{"compound": "Ba2LaRuO6", "space_group": "P-1, #2", "method": "TPSSh", "remark": "not the ground state", "largest atomic spin magnetic moment [μB]": 2.067, "lab value": "ordered moment 1.96 μB (powder, for Ru, neutron diffraction)"}
{"compound": "NaFeO3", "space_group": "R-3c, #167", "system": "in the NaRuO3 lattice", "method": "PBEsol+SOC", "largest atomic spin magnetic moment [μB]": 2.242, "maximum on-site orbital magnetic moment (absolute value) [μB]": 0.000}
{"compound": "NdHI2", "space_group": "P63/mmc, #194", "system": "[11-20], [0001] shear strain component = +0.75%", "method": "HSE06+D3(BJ)", "remark": "doubtful: the cells may be in different spin or electronic states, so their differences needn't come from the stated change", "largest atomic spin magnetic moment [μB]": 2.924}
{"compound": "MgVO3", "space_group": "Cmcm, #63", "method": "r2SCAN+SOC", "largest atomic spin magnetic moment [μB]": 1.018, "maximum on-site orbital magnetic moment (absolute value) [μB]": 0.010}